DFT results

Task: estimate the PBEsol result for hexagonal intermetallic Ti3Co13 (P-6m2, hexagonal) (at 4 GPa).
Answer: atomic volume 10.8 Å3/atom

Q: What does PBEsol give for tetragonal Ca2AlO4 (calcium aluminum oxide) (I4/mmm, tetragonal)?
A: The atomic volume is 11.4 Å3/atom.

Task: estimate the vdW-DF3-opt2 result for VZnGa2 (I-4m2) (+1.2% uniaxial strain along [001]).
Answer: atomic volume 14.4 Å3/atom

Q: What does PBEsol give for orthorhombic BaPb4Te5 (barium lead telluride) (Immm, orthorhombic)?
A: The atomic volume is 35.1 Å3/atom.

Task: estimate the r2SCAN+D3(BJ) result for rhombohedral C1 S2 (R-3m, rhombohedral).
Answer: atomic volume 26.3 Å3/atom

Q: What does MACE-MPA-0 (machine-learned potential) give for Na3AuTe2 (I4132)?
A: The atomic volume is 31.1 Å3/atom.

Q: What does MACE-MPA-0 (machine-learned potential) give for orthorhombic MgSc3O (magnesium scandium oxide) (Cmmm, orthorhombic)?
A: The atomic volume is 18.5 Å3/atom.

Task: estimate the r2SCAN result for orthorhombic S3 Se1 Sn1 V1 (Ima2, orthorhombic) (+2% biaxial strain in the (001) plane).
Answer: atomic volume 23.0 Å3/atom

Q: What does r2SCAN give for tetragonal intermetallic W2MnPd9 (P4/mmm, tetragonal)?
A: The atomic volume is 14.9 Å3/atom.

Q: What does LDA give for KNbS3 (Amm2)?
A: The atomic volume is 22.0 Å3/atom.

Task: estimate the r2SCAN result for tetragonal B4 In1 P1 Sb4 (I-4, tetragonal).
Answer: atomic volume 19.1 Å3/atom

Task: estimate the PET-OMAD-S (machine-learned potential) result for orthorhombic Ge1 S2 Sc2 Te2 (Imm2, orthorhombic).
Answer: atomic volume 24.0 Å3/atom

Q: What does HSE06 give for tetragonal AgTlTe2 (silver thallium telluride) (I-42d, tetragonal)?
A: The atomic volume is 35.2 Å3/atom.
Experimentally, AgTlTe2 (I-4m2) has a volume of 29.23 Å³/atom (diffraction).

Q: What does MEAM (force field) give for cubic intermetallic TiCo7 (Fm-3m, cubic) (-2.25% biaxial strain in the (001) plane)?
A: The atomic volume is 11.3 Å3/atom.

Task: estimate the PET-OMat-S (machine-learned potential) result for L21 NbCo2Al.
Answer: atomic volume 13.3 Å3/atom

Q: What does PET-MAD-S 1.6+D3(BJ) (machine-learned potential) give for monoclinic C6H2F4 (P2_1/c, monoclinic)?
A: The atomic volume is 11.0 Å3/atom.
As measured, it has a volume of 11.81 Å³/atom (173 K, diffraction).